When Pt2PAsSe6 (Cm, monoclinic) is calculated with rev-vdW-DF2, the mean atomic volume is 22.7 Å^3/atom. When TiSi3C4 (P-4m2) (+2.4% uniaxial strain along [001]) is calculated with MACE-MPA-0 (machine-learned potential), the mean atomic volume is 11.3 Å^3/atom. We ran DFT (PBEsol) on MgZnO2 (P-6m2, hexagonal) (+0.8% uniaxial strain along [0001]) and found that its mean atomic volume is 11.2 Å^3/atom. When AlB3N4 (Imm2, orthorhombic) (at 1.5 GPa) is calculated with PET-MAD-S 1.6+D3(BJ) (machine-learned potential), the mean atomic volume is 10.2 Å^3/atom. We ran PET-OMAD-S (machine-learned potential) on Heusler TiFe2Sn and found that its mean atomic volume is 13.2 Å^3/atom. Experiment gives it a volume of 13.96 Å³/atom (diffraction). We ran DFT (PBEsol) on LiAg3 (I4/mmm) (+1.5% biaxial strain in the (001) plane) and found that its mean atomic volume is 16.2 Å^3/atom. When beta-InSe (P63/mmc) is calculated with DFT-LDA, the mean atomic volume is 28.1 Å^3/atom. We ran PET-MAD-S 1.6 (machine-learned potential) on Ba2TiSnO6 (P4/mmm) (+1.2% uniaxial strain along [001]) and found that its mean atomic volume is 13.5 Å^3/atom. When CoP4 (Immm, orthorhombic) (at 3 GPa) is calculated with DFT (PBE), the mean atomic volume is 14.5 Å^3/atom. We ran MACE-MPA-0 (machine-learned potential) on Sr2HfZrO6 (P4/mcc, tetragonal) and found that its mean atomic volume is 14.2 Å^3/atom. When W2Mo (Fmmm) (-1.5% uniaxial strain along [100]) is calculated with PET-OMat-S (machine-learned potential), the mean atomic volume is 15.9 Å^3/atom. We ran DFT (PBE) on wurtzite MgSe and found that its mean atomic volume is 26.9 Å^3/atom.